According to r2SCAN+rVV10, Cs2FeSbSe5 (space group C2/m) has a V/N of 35.2 A^3/atom. According to r2SCAN+U, lithium nickel oxide (Li2Ni3O5) (space group C2/m) has a highest magnetic moment on any atom of 1.41 μ_B, a saturation magnetisation μ_0M_s of 0.27 T, a magnitude of the spin polarization at the Fermi level of 100 % and a magnetic energy difference ΔE = E_other − E_FM (lowest-energy other order) of -18 meV per magnetic atom. At the GGA-PBE level, manganese ruthenium arsenide (MnRuAs) (space group P-62m) shows a total magnetic moment per atom of 1.33 Bohr magnetons per atom. Measurements on it find a saturation moment per atom of 1.32 μB (powder, saturation magnetization). According to r2SCAN+rVV10, KGaF3 (space group R-3m) has a theoretical electronic band gap of 3.80 eV. According to r2SCAN+D4, C6H4O4S2 (space group P1) has a density of 1.62 g/cm3 and a decomposition energy (negative if stable) of 188 meV atom⁻¹. At the r2SCAN+U level, lithium chromium oxide (LiCr3O6) (space group R3) shows a total magnetic moment per atom of 0.70 Bohr magnetons per atom. At the r2SCAN, quasi-harmonic to first order level, LuScPtZn (space group P4/nmm) shows an average linear CTE at 300 K (r2SCAN) of 13.1 ppm/K, a mean α_L (r²SCAN, 300–1000 K) of 13.5 ppm/K and a r2SCAN-calculated mean Grüneisen constant at 300 K of 2.01. According to r²SCAN, cobalt nickel hydride (Co9Ni4H3) (space group R-3m) (remark: the magnetic order is undecided) has a total magnetic moment per atom of 1.10 Bohr magnetons per atom. According to r2SCAN, on the structure from HSEsol, of the electrons alone, at long wavelengths, Be2PdS3 (space group P42/mmc) has a n_r2SCAN of 2.706 and a birefringence Δn (r2SCAN) of 0.098. At the r²SCAN level, Cr23C6-type Fe23B6 (space group Fm-3m) shows a highest magnetic moment on any atom of 3.08 μ_B, a saturation magnetisation μ_0M_s of 2.21 T, a magnitude of the spin polarization at the Fermi level of 37 % and a magnetic energy difference ΔE = E_other − E_FM (lowest-energy other order) of 51 meV per magnetic atom. When it is measured, the saturation magnetisation is 1.696 T. At the HSE level, Hg3S2I2 (space group R-3m) shows a theoretical electronic band gap of 2.81 eV. Measurements on Hg3S2I2 (Imma) find a band gap of 2.25 eV (powder, 298 K, UV-vis diffuse reflectance). At the r²SCAN level, KSrRuO4 (space group P4/nmm) shows a total magnetic moment per atom of 0.00 Bohr magnetons per atom. According to r²SCAN, thorium iridium germanide (ThIr2Ge2) (space group P4/nmm) has a density of 13.78 g/cm3, a cohesion energy of 6.48 eV/atom and a total density of states (TDOS) at E_F of 0.55 per eV per atom. According to r2SCAN+U, cadmium manganese iodide (Cd2MnI6) (space group Pm) has a V/N of 37.7 A^3/atom. According to r²SCAN, intermetallic Au2Be (space group I4/mmm) has a total magnetic moment per atom of 0.00 Bohr magnetons per atom. At the r2SCAN+rVV10 level, Tl2Sb2S (space group R-3m) shows a V/N of 32.0 A^3/atom. At the HSE level, chromium tungsten oxide (CrWO4) (space group C2/m) shows a theoretical smallest direct band-gap energy E_g,dir of 2.02 eV. According to r2SCAN+rVV10, sodium cadmium chloride (Na2CdCl4) (space group I-42d) has a theoretical electronic band gap of 4.13 eV. At the r²SCAN level, thorium vanadium oxide (ThV2O6) (space group Cmmm) shows a density of 6.56 g/cm3, a decomposition energy (negative if stable) of 51 meV atom⁻¹, a cohesion energy of 6.70 eV/atom and a total density of states (TDOS) at E_F of 0.15 per eV per atom. At the GGA-PBE level, iron cobalt hydride (FeCo3H) (space group Pm-3m) shows a total magnetic moment per atom of 1.35 Bohr magnetons per atom. At the r2SCAN+U level, sodium hexafluoromanganate(III) (Na3MnF6) (space group P-1) (remark: the magnetic order is undecided) shows a total magnetic moment per atom of 0.40 Bohr magnetons per atom. At the PBEsol+DMFT at 600 K level, tetragonal BaCoS2 (space group P4/nmm) (kelvin: 600) shows a magnetic-ion share of the DOS at whichever edge of that gap has the smaller share of 49 %. According to r2SCAN+rVV10, lithium europium antimonide (LiEuSb) (space group P63/mmc) has an E_form of -1.10 eV/atom. According to r2SCAN+U, Cs4Mo2O7(O2) (space group P1) has a density of 4.28 g/cm3 and a decomposition energy (negative if stable) of 42 meV atom⁻¹. According to r2SCAN+U, RbCo2F7 (space group I41/amd) has an E_form of -2.35 eV/atom. According to r²SCAN, ScZrIn2 (space group P4/mmm) has a density of 6.88 g/cm3, a decomposition energy (negative if stable) of 2 meV atom⁻¹, a cohesion energy of 4.12 eV/atom and a total density of states (TDOS) at E_F of 0.57 per eV per atom. According to r2SCAN+rVV10, Cs3Au2Br (space group P4/mmm) has a total magnetic moment per atom of 0.00 Bohr magnetons per atom. According to r2SCAN+rVV10, CdSbAsO6 (space group P312) has a V/N of 11.8 A^3/atom. According to GGA-PBE, rorisite (calcium fluorochloride) (space group P4/nmm) has a density of 2.95 g/cm3, a decomposition energy (negative if stable) of 9 meV atom⁻¹ and a cohesion energy of 4.67 eV/atom. At the PBE+U level, lithium iron oxide (Li3Fe2O5) (space group C2/m) shows a V/N of 9.1 A^3/atom. At the r2SCAN+rVV10 level, vanadium(II) bromide (VBr2) (space group P-3m1) shows a density of 4.64 g/cm3 and a cohesion energy of 3.91 eV/atom. In the lab, VBr2 (P-3m1) shows a density of 4.58 g/cm³ (hexagonal) and a cohesive energy of 3.81 eV per atom (heats of formation). According to r²SCAN, potassium cobalt chromium fluoride (KCoCrF6) (space group I-4m2) has a total magnetic moment per atom of 0.67 Bohr magnetons per atom.